compound  space group  case  method  remark  result  experimental value
Pd6GeSi2  P-6  -  r2SCAN  doubtful: the k-mesh, or the interpolation on it, may be too coarse  density of states within about 0.2 eV of the Fermi level 0.213 states/eV per atom  -
monoclinic InBAl2As4  Pm  [100] axis strained uniaxially by -1.6%  PBEsol  -  calculated smallest direct gap 0.513 eV  -
orthorhombic InGaNSb  Pmc21  -  MS2  -  density of states within about 0.2 eV of the Fermi level 0.113 states/eV per atom  -
rutile VO2  P42/mnm  -  PW91  -  density of states within about 0.2 eV of the Fermi level 0.518 states/eV per atom; spin polarisation near the Fermi level 97.17 %; largest spin moment on one atom 0.936 μB  -
trigonal HfMoN2  P-3m1  +3% (0001) biaxial strain  PBE  -  calculated band gap 0.00 eV  -
tetragonal BaSnF4  -  [110] axis strained uniaxially by +3%  PBE+D3(BJ)  -  lattice constant a 4.442 Å; lattice constant c 10.74 Å; density 5.207 g/cm³; mean distance to the nearest neighbour 2.346 Å; shortest distance from F to its first shell of neighbours 2.087 Å; longest distance from F to its first shell of neighbours 2.644 Å  unstrained BaSnF4 (tetragonal, P4/nmm): a = 4.356, c = 11.289 Å, density 5.15 g/cm³ (X-ray density)
LaGa2  P6/mmm  -0.75% biaxial strain in the (0001) plane  PET-OMat-S (machine-learned potential)  -  volume 23.9 Å³ per atom  unstrained LaGa2 (P6/mmm): volume 23.79 Å³/atom (diffraction)
monoclinic Mg2Zn3CdO6  Cm  +3% strain along [010], no Poisson relaxation  PBEsol  -  mean distance to the nearest neighbour 2.006 Å; shortest distance from Cd to its first shell of neighbours 2.174 Å; longest distance from Cd to its first shell of neighbours 2.196 Å  -
orthorhombic SnGe2N4  Imma  +0.75% (001) biaxial strain  PBE  -  calculated band gap 0.37 eV  -
monoclinic InGa3Al2P6  Pm  +1.5% strain along [010], no Poisson relaxation  GFN1-xTB (tight binding)  -  energy relative to the unstrained cell 1.944 meV/atom; uniaxial stress, positive in tension 1.816 GPa  -
trigonal VSn2S6  P-3m1  -  rev-vdW-DF2  -  net magnetic moment 0.11 μB per atom  -
cubic AgAl3  Pm-3m  -  r2SCAN+rVV10  -  volume 16.3 Å³ per atom  -
tetragonal BaSrNb2O6  P4/mmm  under an applied pressure of 5 GPa  r2SCAN  -  change in volume -2.501 %  -
Cu4GaNbO8  I-4m2  -  AM05  -  density of states within about 0.4 eV of the Fermi level 0.335 states/eV per atom; spin polarisation near the Fermi level -16.31 %; largest spin moment on one atom 0.501 μB  -
rhombohedral Al2InGaSe6  R3  under an applied pressure of 6 GPa  PBEsol  -  volume 20.3 Å³ per atom  -
orthorhombic InAlPAs  Pmm2  -  PBE  -  density 4.149 g/cm³; mean distance to the nearest neighbour 2.476 Å; lattice constant a 4.106 Å; lattice constant b 4.134 Å; lattice constant c 5.840 Å; mean distance from the As site to its 4 nearest neighbours 2.557 Å  -
fluorite TiO2  Fm-3m  -  MS2  -  volume 9.2 Å³ per atom  TiO2 (P42/mnm): volume 10.41 Å³/atom (diffraction)
tetragonal ordered Ta0.75Nb0.25Ir  I4/mmm  -  PBEsol  -  density of states within about 0.2 eV of the Fermi level 0.747 states/eV per atom  -
Ge  -  -  LDA  -  shear modulus (Hill average) 54.97 GPa; Young's modulus (Hill average) 131.8 GPa; elastic constant C11 127.6 GPa; elastic constant C12 45.38 GPa; elastic constant C44 66.75 GPa  shear modulus 56.6 GPa (diamond, isotropic polycrystal average), Young's modulus 131.6 GPa (isotropic aggregate from single-crystal elastic constants), C11 129.2 GPa (diamond, single crystal), C12 48 GPa (cubic, single crystal, 298 K), C44 67.1 GPa (single crystal, 298 K)
tetragonal FeCo3  P4/mmm  +1% (001) biaxial strain  PBEsol  -  strain normal to the (001) plane -1.257 %  -
cubic RuSi2  Fm-3m  -  WC  -  density of states within about 0.2 eV of the Fermi level 0.739 states/eV per atom; mean Fermi velocity 5.687 10⁵ m/s  -
cubic ordered Sn0.5Si0.5  F-43m  -  GFN1-xTB (tight binding)  -  volume 27.5 Å³ per atom  -
trigonal ordered Ga0.375Al0.625As  P3m1  -1.2% (11-20) biaxial strain  PBE  -  mean electron effective mass 0.11 electron masses  -
orthorhombic TaNi3Cu3Ga  Pmmm  under an applied pressure of 12 GPa  PBE  -  density of states within about 0.2 eV of the Fermi level 0.905 states/eV per atom  -
BaBiO2Cl  Cmcm  +2% biaxial strain in the (001) plane  LDA  -  mean electron effective mass 0.84 electron masses  -
monoclinic TaWMo6  Pm  -  PBEsol  -  shortest distance from Ta to its first shell of neighbours 2.732 Å; longest distance from Ta to its first shell of neighbours 2.760 Å  -
SnTe  -  freestanding sheet  LDA  -  electron affinity 3.61 eV  -
rhombohedral Li8HfO6  R-3  [0001] axis strained uniaxially by +1%  PBE  -  lattice constant a 5.479 Å; lattice constant c 15.64 Å; density 4.043 g/cm³; mean distance to the nearest neighbour 1.943 Å; shortest distance from Li to its first shell of neighbours 1.896 Å; longest distance from Li to its first shell of neighbours 2.141 Å  -
monoclinic ordered Ta0.5Nb0.5C  Cm  -4.5% strain along [100], no Poisson relaxation  PBE  -  calculated band gap 0.00 eV  -
Pb2HfTiO6  P4mm  -  PBEsol  -  hole mass (harmonic mean over directions) 0.532 m_e  -
monoclinic GeSi3C3Sn  Pm  under an applied pressure of 2.5 GPa  r2SCAN  -  density of states within about 0.2 eV of the Fermi level 0.073 states/eV per atom  -
trigonal ordered Cd0.5Zn0.5O  P3m1  -  PBEsol  -  volume 13.9 Å³ per atom  -